Computed values

hexagonal MoTe2, [11-20] axis strained uniaxially by -1%
functional: HSE06@PBE
calculated minimum vertical band gap: 1.443 eV
experiment: unstrained MoTe2 (P63/mmc): smallest direct gap = 1.06 eV (spectroscopic ellipsometry)

SiO2 (Pna21), [001] axis strained uniaxially by +0.8%
functional: HSE06@PBE
calculated minimum vertical band gap: 7.526 eV
experiment: unstrained SiO2 (P42/mnm): optical gap = 8.75 eV (single crystal, 290 K, optical absorption threshold)

Zn2ScAl3O8 (R-3m), +0.8% biaxial strain in the (0001) plane
functional: WC
calculated minimum vertical band gap: 3.595 eV

cubic HfPbO3 (Pm-3m), starting from the Pm-3m structure
functional: hybrid DFT (HSE06)
calculated minimum vertical band gap: 3.500 eV
experiment: HfPbO3 (perovskite, Pbam): band gap = 3.4 eV (optical measurement)

TaLiO3 (P4/mbm)
functional: HSE06@PBE
calculated minimum vertical band gap: 4.531 eV
experiment: TaLiO3 (R3c): smallest direct gap = 4.9 eV (298 K)

HfSe2, sheet, on the lattice of HfS2
functional: DFT-PBE
calculated minimum vertical band gap: 1.382 eV

ordered CdS0.2Se0.8 (R3m)
functional: hybrid DFT (HSE06)
calculated minimum vertical band gap: 1.598 eV

TaLa2SbO8 (Cm), ε_biax = +2% in the (010) plane, all other strains zero
functional: HSE06+D3(BJ)
calculated minimum vertical band gap: 5.065 eV

SnSSe, two-dimensional structure
functional: hybrid DFT (HSE06)
calculated minimum vertical band gap: 2.138 eV

LuB3O6 (C2)
functional: DFT-PBEsol
calculated minimum vertical band gap: 5.239 eV

YCuTe2 (P3m1), +1.2% biaxial strain in the (10-10) plane
functional: DFT (LDA)
calculated minimum vertical band gap: 1.211 eV

MgKCsSe2 (P-4m2), at 4.5 gigapascals
functional: GLLB-SC
calculated minimum vertical band gap: 4.445 eV

Bi3SbTe6, sheet, +2.4% uniaxial strain along a shortest lattice vector, other dimensions held
functional: HSE06@PBE
calculated minimum vertical band gap: 1.525 eV

GaIn2Cu3Se6 (P-4m2)
functional: PBE0
calculated minimum vertical band gap: 1.451 eV

Al2BiLaO6 (R32), (0001) plane strained biaxially by -4.5%
functional: HSE06@PBE
calculated minimum vertical band gap: 4.377 eV

perovskite MgGeO3 (Pnma), -3% uniaxial strain along [001]
functional: mBJ
calculated minimum vertical band gap: 4.858 eV
experiment: unstrained MgGeO3 (Pbca): optical gap = 5.68 eV (polycrystal, 295 K, diffuse reflectance)

Be3HgCdSe5 (Imm2), [100] axis strained uniaxially by +1.2%
functional: DFT-PBE
calculated minimum vertical band gap: 1.151 eV

rutile GeO2 (P42/mnm), at 2.5 GPa
functional: hybrid DFT (HSE06)
calculated minimum vertical band gap: 3.680 eV
experiment: GeO2 (rutile, P42/mnm) at ambient pressure: band gap = 4.68 eV (10 K, optical absorption)

Ba3B2As4 (P212121), at 8 gigapascals
functional: DFT (r2SCAN)
calculated minimum vertical band gap: 1.117 eV

KYF4 (R-3m)
functional: HSE06@PBE
calculated minimum vertical band gap: 9.443 eV

ZnSiN2 (P3m1)
functional: DFT-PBEsol
calculated minimum vertical band gap: 0.641 eV

α-Ga2O3 (R-3c), -0.5% biaxial strain in the (11-20) plane
functional: AM05
calculated minimum vertical band gap: 2.505 eV
experiment: unstrained Ga2O3 (α (corundum), R-3c): smallest direct gap = 5.3 eV

Si5GeN8 (Pm), +3% biaxial strain in the (001) plane
functional: DFT-PBE
calculated minimum vertical band gap: 3.713 eV

NiAs-type BaO (P63/mmc), -2.4% uniaxial strain along [1-100], other dimensions held
functional: vdW-DF
calculated minimum vertical band gap: 2.638 eV
experiment: unstrained BaO (NaCl type, Fm-3m): smallest direct gap = 3.98 eV (single crystal, 2 K, direct gap at X point)